Simulation summary

formula	symmetry	case	experimental value	theory	cell volume per atom [Å³ per atom]
WZ indium phosphide	-	-	InP (F-43m): volume = 25.03 Å³/atom (diffraction)	DFT (PBE)	26.4
CuZn3Sn2	Pmm2	+1% biaxial strain in the (100) plane	-	DFT-LDA	18.3